Crystal, Symmetry, System, Theory, Result, expt.
Cs2Au2SnS4, C2/c, "Bi_Sn, 1 of 4 replaced", r2SCAN, calculated max. energy gap near EF 1.402 eV; calculated occupied-unoccupied gap 0.283 eV, -
CuBiO2, P-1, "Ni_Cu (site 2 of 2), 1 of 6 replaced", HSE06, calculated max. energy gap near EF 1.562 eV; calculated occupied-unoccupied gap 1.562 eV; total magnetization of the cell 1 μ_B; maximum local spin moment 1.005 μ_B, -
ZrSe3, P2_1/m, -, LDA, calculated max. energy gap near EF 0.209 eV; calculated occupied-unoccupied gap 0.209 eV, "optical gap = 1.2 eV (ZrSe3 type, optical absorption)"
TaO2F, Ima2, "vanadium substitutional on Ta, 1 of 8 replaced", DD-r²SCANH, calculated max. energy gap near EF 4.312 eV; calculated occupied-unoccupied gap 4.312 eV, "undoped TaO2F (perovskite-type with empty A site, Pm-3m): band gap = 4.1 eV (powder, diffuse reflectance)"
polar orthorhombic ZrO2, -, -, HSE06, calculated max. energy gap near EF 5.561 eV; calculated occupied-unoccupied gap 5.561 eV, ZrO2 (phase not stated): band gap = 5.8 eV (gate oxide)
CaV2O5, Pmmn, "Al_V, 1 of 8 replaced", r2SCAN, calculated max. energy gap near EF 1.073 eV; calculated occupied-unoccupied gap 0.405 eV, -
In4Al3P2As5, P1, -, LDA, calculated max. energy gap near EF 0.516 eV; calculated occupied-unoccupied gap 0.516 eV, -
Cu2CrGaO4, C2/m, -, HSE06, calculated max. energy gap near EF 2.856 eV; calculated occupied-unoccupied gap 2.856 eV; maximum local spin moment 2.612 μ_B, "CuGa0.5Cr0.5O2 (alloy, rhombohedral delafossite, R-3m): optical gap = 3.2 eV (film, 10 K, UV-Vis transmittance)"